Calculations on ordered In0.5Ga0.5Se [Pmn21] (constrained to the InGaS2 lattice) with PBEsol yield a nearest-neighbor distance averaged over all atoms of 2.488 angstrom and an average Se-site bond length (3 nearest neighbors) of 2.545 angstrom.

Calculations on InPd [P63/mmc] with PBEsol yield a formation energy from the elements of -0.4 eV per atom. In the lab, InPd (Pm-3m) shows a formation enthalpy of -122.8 kJ/mol, or -0.6364 eV/atom (powder, 320 K, liquid-tin solution calorimetry).

With r²SCAN, we obtain for antifluorite disodium selenide an average lattice thermal conductivity at room temperature of 5.611 W m-1 K-1 and an orientation-averaged phonon thermal conductivity at room temperature for isotopically pure material of 5.685 W m-1 K-1.

With PBEsol, we obtain for AlGaCu2O4 [Pnnm] a θ_D from elastic constants of 540.3 K.

Calculations on PdNiCo4Y6 [I4/mmm] (-1.2% axial strain in the [100] direction) with r²SCAN (remark: without LO-TO splitting) yield a highest phonon wavenumber at q = 0 (without LO–TO splitting) of 195 cm^-1.

Calculations on ordered Hf0.125Ti0.125Zr0.75 [Cmmm] with HSE06 yield an electronic DOS in a window of about ±0.2 eV centered on the Fermi energy of 1.157 states/eV per atom.

With GW (G0W0@r2SCAN), we obtain for Al2NP [Pmn21] a theoretical smallest direct gap of 1.516 eV.

Calculations on GaPdZr2 [P4/mmm] with SevenNet-l3i5 (machine-learned potential) (remark: doubtful: it relaxed to a cell whose proportions differ from the given one's by over 8%) yield a formation energy from the elements of -0.6 eV per atom.

Calculations on ordered Sr0.5Ca0.5Se3 [P-4] with r2SCAN+SOC yield a formation energy from the elements of -1.1 eV per atom.

With HSE06, we obtain for PbSrAg4O4 [C2] (remark: doubtful: it includes the strain energy of another functional's geometry) an enthalpy of mixing ΔH_mix from the C2/c end members Ag2PbO2 and Ag2SrO2 of -3.766 meV atom⁻¹.

Calculations on In2NiPd [Fm-3m] with HSE06 yield a theoretical electronic band gap of 0.0 eV.

With PET-OMat-S (machine-learned potential), we obtain for Cu2ZnSiS3Te [Cm] a V/N of 20 Å^3/atom.

With PBEsol+D3(BJ), we obtain for BSF [Amm2] a V/N of 17 Å^3/atom.

Calculations on Cd4In6O12Te [I-43m] with PBEsol yield a signed birefringence (n_ε − n_ω) of 0.000.

Calculations on Ru5Mo [P-62m] with HSE06 yield a formation energy from the elements of 0.0 eV per atom.

With GFN1-xTB (tight binding), we obtain for zinc-blende gallium mononitride a V/N of 13 Å^3/atom. In the lab, GaN (P63mc) shows a volume of 11.52 Å³/atom (diffraction).

Calculations on KLaSnF6 [P3] with PBEsol yield a formation energy from the elements of -3.2 eV per atom.

With PBEsol, we obtain for cesium tetrafluoroaurate(III) [Immm] a static ε_r of 6.

With vdW-DF2, we obtain for VHfCS [P-6m2] an electronic DOS in a window of about ±0.2 eV centered on the Fermi energy of 0.534 states/eV per atom.

With r²SCAN, we obtain for PbTiScNaO6 [R3] a static ε_r of 20.

Calculations on Ge5Si [P21] with r²SCAN yield a longitudinal sound velocity v_l (polycrystalline) of 5.203 km/s, a transverse wave speed c_T in a polycrystalline solid of 3.294 km/s and a θ_D from elastic constants of 394.8 K.

Calculations on Zr4N2AsSb [P-6m2] with HSE03 yield a V/N of 16 Å^3/atom.

With r²SCAN, we obtain for Cu2Ca3 [P-3m1] a V/N of 27 Å^3/atom.

With HSE12s, we obtain for Pt4S3Se5 [P3m1] (+3% biaxial strain in the (0001) plane, other dimensions held) a theoretical electronic band gap of 0.3 eV.